Calculated properties

We ran r2SCAN on MgZn2S2Se [I-4m2] and found that its ΔHf is -1.1 eV/atom.
When Mo2RuRh3Si2 [I4mm] (-1.6% uniaxial strain along [110]) is calculated with r2SCAN, the calculated E_gap is 0.0 eV.
We ran HSE06 on SrCuBi [P6_3/mmc] and found that its V/N is 28 Å³/atom.
When Zn5S4Te [R3m] (at 1.5 GPa) is calculated with WC, the V/N is 21 Å³/atom.
When La6Sb3Se2S [C2/m] is calculated with LDA (remark: doubtful: it includes the strain energy of another functional's geometry), the ΔHf is -1.6 eV/atom.
We ran HSE06 on AgHg2AlTe4 [I-42m] and found that its ΔHf is -0.4 eV/atom.
When Mg4P6N12S [I-43m] is calculated with r2SCAN, the calculated Eg (direct) is 5.627 eV.
Measurements on unstrained GaAs (zincblende, F-43m) find a band gap of 1.43 eV. When SC16 GaAs [Pa-3] (+3% uniaxial strain along [001], other dimensions held) is calculated with LDA, the calculated E_gap is 0.0 eV.
We ran rVV10 on HfTi2S6 [P-31m] and found that its V/N is 21 Å³/atom.
As measured, unstrained LaCuO3 (R-3c) has a volume of 11.54 Å³/atom (diffraction). When rhombohedral LaCuO3 (ε_[11-20] = -1.2%, uniaxial) is calculated with WC, the V/N is 11 Å³/atom.
When Cs4Cd2Se3S [Cm] is calculated with MACE-MPA-0 (machine-learned potential), the vt (polycrystal) is 1.168 km s⁻¹ and the Debye temperature (elastic) is 115.0 K.
In experiments on unstrained ZnSe (wurtzite, P63mc), the band gap is 2.83 eV (300 K). When wurtzite ZnSe (-4.5% (10-10) biaxial strain) is calculated with PBEsol, the calculated Eg (direct) is 1.315 eV.
When Y4S3O4 [Amm2] is calculated with PBEsol (remark: without LO-TO splitting), the maximum zone-center phonon frequency (no LO-TO splitting) is 562 cm-1.
When Mg3BN3 [P63/mmc] (+1.5% biaxial strain in the (0001) plane) is calculated with r²SCANh, the calculated E_gap is 2.3 eV.
When NbAuLi [Cmme] is calculated with r2SCAN, the V/N is 17 Å³/atom.
We ran PBEsol+DMFT on VZn5 [P2/m] (with the lattice vectors of ZrZn5) and found that its highest long-lived on-site d-electron moment in the paramagnetic (PM) phase is 2.617 Bohr magnetons and its largest equal-time local magnetic moment of any d shell is 3.146 Bohr magnetons.